Computed values

Ni4SnSiO8 (space group F-43m), at 8 GPa; PBEsol (remark: without LO-TO splitting); highest zone-center phonon 767 cm⁻¹
chalcopyrite AlAgSe$_{2}$; LDA; volume 23.3 Å³ per atom; vs experiment: volume = 23.83 Å³/atom (diffraction)
Pt$_{5}$Ta (space group C2/m), -3% equibiaxial strain in (001); HSE06; volume 15.1 Å³ per atom
VInO$_{4}$ (space group Cmcm), +0.75% shear, axes [010] and [001]; PET-OMat-S (machine-learned potential); energy relative to the unstrained cell 0.121 meV/atom; shear stress 0.340 GPa
Co$_{2}$NiGeSi$_{2}$ (space group P4mm); PET-OMat-S (machine-learned potential); volume 11.8 Å³ per atom
Cd3GeN (space group Pm-3m), on the lattice of Mg3GeN; PBEsol (remark: without LO-TO splitting); highest zone-center phonon 585 cm⁻¹
Mn$_{3}$CaO$_{6}$ (space group R3); rMGGAC; largest spin moment on one atom 4.441 μB
CrMgCa$_{2}$O$_{6}$ (space group I4/m); PBEsol; volume 10.6 Å³ per atom
ordered Sr$_{0.25}$Ca$_{0.75}$Ge (space group Cm), ε_[100] = -2%, uniaxial; OFR2; calculated band gap 0.00 eV
ordered BBr$_{0.5}$I$_{2.5}$ (space group Pm); PET-OMat-S+D3(BJ) (machine-learned potential); volume 37.1 Å³ per atom
Hf$_{3}$S$_{4}$Se$_{2}$ (space group Cm); HSE06; calculated band gap 1.55 eV
Ga$_{2}$InN$_{2}$As (space group P3m1), under 15 GPa pressure; PET-OMat-S (machine-learned potential) (remark: without LO-TO splitting); highest zone-center phonon 683 cm⁻¹
CuIrMoW (space group Pmmm); r2SCAN+rVV10; volume 14.2 Å³ per atom
InCu$_{2}$LaO$_{4}$ (space group P$\bar{3}$m1); PBEsol; calculated smallest direct gap 0.536 eV
WTa$_{3}$Hf$_{2}$C$_{6}$ (space group P$\bar{3}$m1); SevenNet-l3i5 (machine-learned potential); bulk modulus 305 GPa
Zr4SiGe3Te2Se2 (space group Fmm2); PBEsol; formation energy -1.00 eV per atom